According to SevenNet-0 (machine-learned potential), Ru2Cu2Zn3Cd (space group Fmmm) (+2% biaxial strain in the (001) plane) has a volume of 14.4 Å³/atom.

According to HSE, CaRhZn$_{2}$ (space group R3m) (using the CaAgZn$_{2}$ cell parameters) has a calculated band gap of 0.00 eV.

At the GGA-PBEsol level, Tl3ClBr2 (space group P-3m1) shows a shear modulus (Hill average) of 7.34 GPa, a Young's modulus (Hill average) of 19.80 GPa, an elastic constant C11 of 31.63 GPa, an elastic constant C12 of 13.91 GPa and an elastic constant C13 of 19.64 GPa.

According to HSE03, GaAl$_{2}$N$_{3}$ (space group P6$_{3}$mc) ((0001)-plane biaxial strain: +0.5%) has a calculated band gap of 4.31 eV. Experiment gives GaAl2N3 (alloy, P63mc) a band gap of 4.87 eV (film, optical transmittance and reflectance).

According to PET-OMat-S (machine-learned potential), NaGeAs (space group P3m1) has a formation energy of -0.27 eV/atom.

At the r2SCAN+D3(BJ) level, Ca$_{3}$CdO$_{4}$ (space group Pm$\bar{3}$m) shows a volume of 13.4 Å³/atom.

At the PET-OMat-S (machine-learned potential) level, HfTiMnPt (space group P4mm) shows a bulk modulus of 170 GPa.

At the HSE level, PtPd (space group I4$_{1}$/amd) (remark: doubtful: it includes the strain energy of another functional's geometry) shows a formation energy of -0.02 eV/atom.